Relaxed structures from a DFT study of S on O's site in HfO2 (P21/c)

They can include metastable forms and reference structures, such as a clean host or a free molecule. Learned potentials proposed many of the starting structures, and made any amorphous part.

A periodic cell (Hf24O47S, charge +2), relaxed in r2SCAN with forces of up to 0.32 eV/Å left:
72
Lattice="5.9776 -5.1817 -5.2301 5.9776 5.1817 -5.2301 3.3847 0 10.4407" pbc="T T T"
O 8.466 0.843 -7.021
Hf 10.14 -0.279 -6.737
Hf 7.273 -2.831 -6.301
Hf 7.299 2.348 -6.33
O 8.997 -1.781 -6.01
O 10.696 1.242 -5.295
O 6.185 3.89 -5.151
O 6.24 -1.304 -5.072
O 11.327 -1.267 -5.132
O 8.069 -3.636 -4.461
O 7.951 1.806 -4.36
Hf 9.758 -2.406 -4.135
Hf 9.65 2.836 -4.077
Hf 6.865 0.201 -3.695
Hf 11.965 0.183 -3.726
O 8.657 -0.735 -3.507
O 5.362 -3.911 -2.658
O 5.295 1.341 -2.722
O 10.402 1.334 -2.716
O 10.895 -1.357 -2.505
O 5.713 -1.31 -2.468
O 5.804 3.855 -2.508
S 8.202 -3.079 -2.15
O 12.739 0.882 -1.878
O 7.604 0.815 -1.765
O 2.473 0.878 -1.834
Hf 14.415 -0.247 -1.575
Hf 9.391 -0.135 -1.58
Hf 4.168 -0.157 -1.519
Hf 6.453 2.382 -1.095
Hf 6.091 -2.737 -0.992
O 8.157 -1.894 -0.889
O 3.023 -1.705 -0.758
O 8.148 3.563 -0.799
O 4.897 1.273 -0.134
O 10.007 1.265 -0.135
O 10.389 -1.276 0.095
O 5.294 -1.242 0.157
O 7.165 -3.565 0.641
O 7.23 1.716 0.765
O 12.322 1.671 0.796
Hf 8.92 -2.459 1.115
Hf 8.917 2.804 1.08
Hf 0.761 0.102 1.413
Hf 6.088 0.229 1.493
Hf 11.11 0.182 1.507
O 7.739 -0.958 1.757
O 12.828 -0.915 1.815
O 7.699 4.274 1.804
O 2.534 -0.795 1.939
O 9.525 -3.883 2.486
O 4.614 1.271 2.455
O 9.561 1.3 2.467
O 4.928 -1.367 2.739
O 10.051 -1.38 2.723
O 10.027 3.824 2.711
O 6.826 0.851 3.396
Hf 3.513 -0.265 3.725
Hf 8.5 -0.242 3.691
Hf 5.619 -2.831 4.147
Hf 5.614 2.348 4.108
O 7.318 -1.733 4.436
O 7.269 3.459 4.422
O 9.081 -3.959 5.103
O 4.03 1.23 5.111
O 9.123 1.218 5.089
O 4.531 -1.283 5.335
O 6.317 1.689 6.005
Hf 8.021 -2.377 6.318
Hf 8.006 2.756 6.3
Hf 5.148 0.189 6.746
O 6.834 -0.896 7.041

A periodic cell (Hf24O47S, charge +4), relaxed in r2SCAN with forces of up to 0.40 eV/Å left:
72
Lattice="5.9776 -5.1817 -5.2301 5.9776 5.1817 -5.2301 3.3847 0 10.4407" pbc="T T T"
O 8.502 0.871 -7.046
Hf 10.165 -0.269 -6.746
Hf 7.275 -2.769 -6.286
Hf 7.285 2.327 -6.334
O 9.01 -1.726 -5.917
O 10.704 1.24 -5.28
O 11.393 -1.271 -5.16
O 6.173 3.873 -5.15
O 6.213 -1.272 -5.071
O 7.995 1.658 -4.398
O 8.042 -3.465 -4.257
Hf 9.969 -2.503 -4.22
Hf 9.631 2.798 -4.069
Hf 12 0.19 -3.742
Hf 6.712 0.252 -3.694
O 8.336 -1.179 -3.27
O 5.259 1.338 -2.728
O 10.389 1.278 -2.73
O 5.441 -3.925 -2.631
O 10.839 -1.344 -2.564
O 5.677 -1.302 -2.453
O 5.817 3.843 -2.53
S 8.149 -2.57 -2.41
O 7.667 0.873 -1.867
O 12.775 0.921 -1.936
O 2.454 0.899 -1.762
Hf 14.433 -0.239 -1.576
Hf 4.121 -0.19 -1.501
Hf 9.434 -0.073 -1.486
Hf 6.519 2.385 -1.131
Hf 6.09 -2.722 -0.961
O 8.076 -1.691 -0.908
O 8.185 3.546 -0.796
O 2.978 -1.704 -0.714
O 4.933 1.256 -0.15
O 10.039 1.275 -0.105
O 10.394 -1.278 0.085
O 5.257 -1.265 0.175
O 7.234 -3.624 0.5
O 7.249 1.676 0.737
O 12.37 1.627 0.781
Hf 8.938 -2.467 1.075
Hf 8.921 2.804 1.097
Hf 0.77 0.071 1.411
Hf 6.121 0.185 1.497
Hf 11.126 0.179 1.533
O 7.731 -1.014 1.781
O 7.692 4.249 1.816
O 12.815 -0.937 1.854
O 2.537 -0.781 1.959
O 4.584 1.212 2.443
O 9.531 -3.873 2.459
O 9.563 1.293 2.479
O 4.954 -1.426 2.74
O 10.06 -1.373 2.73
O 10.023 3.824 2.718
O 6.817 0.854 3.377
Hf 3.592 -0.331 3.728
Hf 8.491 -0.247 3.689
Hf 5.602 2.348 4.088
Hf 5.667 -2.841 4.158
O 7.231 3.498 4.426
O 7.314 -1.721 4.47
O 3.976 1.243 5.023
O 9.14 -3.949 5.103
O 9.084 1.235 5.094
O 4.555 -1.28 5.35
O 6.273 1.688 5.987
Hf 8.02 -2.387 6.329
Hf 7.963 2.77 6.282
Hf 5.141 0.192 6.765
O 6.811 -0.908 7.076

A periodic cell (Hf24O47S, charge +1, atomic moments summing to 0.8 μB), relaxed in r2SCAN with forces of up to 0.21 eV/Å left:
72
Lattice="5.9776 -5.1817 -5.2301 5.9776 5.1817 -5.2301 3.3847 0 10.4407" pbc="T T T"
O 8.483 0.861 -7.047
Hf 10.16 -0.25 -6.736
Hf 7.272 -2.816 -6.335
Hf 7.301 2.348 -6.339
O 8.992 -1.743 -6.007
O 10.756 1.26 -5.317
O 6.232 -1.306 -5.074
O 11.315 -1.264 -5.112
O 6.197 3.887 -5.145
O 8.114 -3.658 -4.557
O 8.005 1.732 -4.439
Hf 9.754 -2.408 -4.127
Hf 9.684 2.793 -4.098
Hf 6.86 0.217 -3.701
Hf 11.959 0.19 -3.717
O 8.588 -0.839 -3.446
O 5.356 -3.878 -2.673
O 10.411 1.316 -2.73
O 5.287 1.354 -2.737
O 10.867 -1.357 -2.491
O 5.718 -1.285 -2.47
O 5.809 3.876 -2.498
S 8.154 -3.441 -2.182
O 2.482 0.904 -1.866
O 7.639 0.944 -1.865
O 12.751 0.879 -1.872
Hf 14.43 -0.241 -1.574
Hf 4.157 -0.159 -1.522
Hf 9.307 -0.209 -1.533
Hf 6.445 2.386 -1.104
Hf 6.195 -2.661 -0.979
O 3.015 -1.699 -0.781
O 8.135 3.572 -0.775
O 7.979 -1.498 -0.637
O 4.905 1.278 -0.156
O 10.002 1.238 -0.132
O 10.431 -1.304 0.101
O 5.265 -1.227 0.172
O 7.187 -3.562 0.668
O 7.252 1.677 0.738
O 12.324 1.658 0.792
Hf 8.882 -2.389 1.071
Hf 8.914 2.8 1.083
Hf 0.793 0.122 1.431
Hf 6.105 0.214 1.496
Hf 11.112 0.179 1.507
O 12.834 -0.91 1.819
O 7.686 4.251 1.82
O 7.703 -0.989 1.905
O 2.542 -0.896 1.903
O 4.647 1.275 2.428
O 9.522 -3.865 2.469
O 9.562 1.308 2.472
O 4.952 -1.389 2.735
O 10.052 -1.351 2.719
O 10.028 3.836 2.706
O 6.837 0.873 3.406
Hf 3.512 -0.325 3.703
Hf 8.485 -0.253 3.722
Hf 5.608 -2.859 4.143
Hf 5.607 2.349 4.102
O 7.273 3.471 4.422
O 7.296 -1.735 4.469
O 9.101 -3.954 5.101
O 4.039 1.212 5.083
O 9.123 1.231 5.096
O 4.528 -1.308 5.344
O 6.325 1.689 5.996
Hf 8.015 -2.379 6.33
Hf 8.006 2.773 6.294
Hf 5.135 0.206 6.728
O 6.825 -0.894 7.039

A periodic cell (Hf24O47S, charge +3, atomic moments summing to 0.8 μB), relaxed in r2SCAN with forces of up to 0.19 eV/Å left:
72
Lattice="5.9776 -5.1817 -5.2301 5.9776 5.1817 -5.2301 3.3847 0 10.4407" pbc="T T T"
O 8.526 0.92 -7.056
Hf 10.181 -0.225 -6.741
Hf 7.268 -2.782 -6.327
Hf 7.303 2.384 -6.344
O 8.974 -1.718 -6.044
O 10.82 1.309 -5.308
O 6.223 3.926 -5.171
O 11.218 -1.324 -5.115
O 6.215 -1.249 -5.125
O 7.988 -3.475 -4.378
O 8.002 1.784 -4.412
Hf 9.684 -2.388 -4.149
Hf 9.709 2.816 -4.137
Hf 11.835 0.118 -3.678
Hf 6.852 0.247 -3.732
O 8.568 -0.833 -3.445
O 5.536 -3.826 -2.681
O 10.352 1.321 -2.726
O 5.272 1.369 -2.742
O 5.737 -1.259 -2.529
O 10.863 -1.334 -2.514
O 5.826 3.884 -2.505
O 12.737 0.894 -1.933
O 2.457 0.893 -1.824
O 7.581 0.889 -1.811
Hf 4.146 -0.162 -1.553
Hf 14.444 -0.195 -1.606
Hf 9.284 -0.191 -1.546
Hf 6.281 -2.581 -1.096
Hf 6.357 2.35 -1.117
O 8.15 -1.824 -0.906
O 8.114 3.575 -0.858
O 3.021 -1.671 -0.767
S 7.501 -4.956 -0.447
O 4.853 1.245 -0.129
O 9.984 1.283 -0.135
O 5.352 -1.242 0.088
O 10.472 -1.226 0.079
O 7.308 -3.59 0.642
O 7.22 1.731 0.734
O 12.347 1.69 0.753
Hf 9.014 -2.329 1.049
Hf 8.946 2.777 1.083
Hf 0.839 0.136 1.391
Hf 11.155 0.23 1.508
Hf 6.08 0.252 1.46
O 7.741 -0.913 1.731
O 12.874 -0.849 1.808
O 7.67 4.252 1.784
O 2.611 -0.755 1.917
O 9.537 -3.827 2.43
O 4.462 1.322 2.469
O 9.57 1.334 2.468
O 5.024 -1.394 2.658
O 10.057 -1.317 2.695
O 10.025 3.858 2.671
O 6.76 0.871 3.36
Hf 3.695 -0.226 3.644
Hf 8.477 -0.215 3.671
Hf 5.621 -2.855 4.117
Hf 5.638 2.413 4.107
O 7.306 -1.713 4.401
O 7.3 3.509 4.4
O 9.087 -3.934 5.063
O 4.109 1.28 5.065
O 9.119 1.264 5.066
O 4.521 -1.266 5.29
O 6.342 1.743 6.004
Hf 8.044 -2.354 6.27
Hf 8.028 2.815 6.282
Hf 5.16 0.233 6.722
O 6.834 -0.88 7.012

A periodic cell (Hf24O47S, charge +3, atomic moments summing to 0.8 μB), relaxed in r2SCAN with forces of up to 0.30 eV/Å left:
72
Lattice="5.9776 -5.1817 -5.2301 5.9776 5.1817 -5.2301 3.3847 0 10.4407" pbc="T T T"
O 8.466 0.841 -7.027
Hf 10.137 -0.267 -6.743
Hf 7.26 -2.765 -6.327
Hf 7.297 2.348 -6.334
O 9.019 -1.797 -5.989
O 10.702 1.259 -5.289
O 11.37 -1.236 -5.152
O 6.177 3.878 -5.151
O 6.246 -1.292 -5.084
O 7.96 1.794 -4.371
O 8.021 -3.467 -4.164
Hf 9.907 -2.362 -4.152
Hf 9.655 2.823 -4.086
Hf 6.855 0.215 -3.704
Hf 11.997 0.21 -3.73
O 8.647 -0.77 -3.502
O 5.29 1.337 -2.725
O 10.421 1.329 -2.723
O 5.38 -3.915 -2.645
O 5.714 -1.311 -2.484
O 10.93 -1.341 -2.527
O 5.804 3.85 -2.519
S 8.187 -2.967 -2.354
O 12.78 0.919 -1.905
O 7.624 0.848 -1.798
O 2.441 0.868 -1.743
Hf 14.432 -0.24 -1.576
Hf 9.395 -0.13 -1.579
Hf 4.161 -0.157 -1.516
Hf 6.478 2.378 -1.114
Hf 6.1 -2.719 -0.988
O 8.092 -1.799 -0.945
O 3.023 -1.712 -0.76
O 8.166 3.561 -0.817
O 4.898 1.288 -0.131
O 10.022 1.267 -0.139
O 10.382 -1.278 0.071
O 5.29 -1.236 0.149
O 7.204 -3.586 0.564
O 7.233 1.717 0.752
O 12.349 1.658 0.787
Hf 8.917 -2.452 1.063
Hf 8.922 2.807 1.075
Hf 0.74 0.056 1.435
Hf 6.101 0.224 1.489
Hf 11.116 0.186 1.498
O 7.737 -0.971 1.759
O 12.827 -0.919 1.822
O 7.715 4.279 1.802
O 2.542 -0.766 1.921
O 4.609 1.266 2.449
O 9.533 -3.857 2.462
O 9.565 1.304 2.459
O 4.946 -1.378 2.731
O 10.058 -1.37 2.71
O 10.031 3.831 2.712
O 6.827 0.859 3.386
Hf 3.555 -0.297 3.714
Hf 8.495 -0.233 3.682
Hf 5.636 -2.835 4.147
Hf 5.617 2.352 4.1
O 7.262 3.478 4.423
O 7.323 -1.72 4.45
O 9.155 -3.954 5.106
O 3.998 1.236 5.053
O 9.115 1.221 5.088
O 4.545 -1.272 5.337
O 6.288 1.694 6.01
Hf 8.024 -2.368 6.318
Hf 7.989 2.749 6.292
Hf 5.139 0.191 6.763
O 6.828 -0.884 7.055
